First-principles data

RhZr2N2 in No. 139 by DFT (r2SCAN) => volume 13 Å³/atom
AsPO4 in No. 1 by hybrid DFT (HSE06) => volume 14 Å³/atom; vs observed: AsPO4 (Pnma): volume = 12.71 Å³/atom (diffraction)
HoAsS4 in No. 142 by r²SCAN+rVV10 => volume 23 Å³/atom
Rb2AgBr3 in Pnma by r²SCAN+rVV10 => volume 34 Å³/atom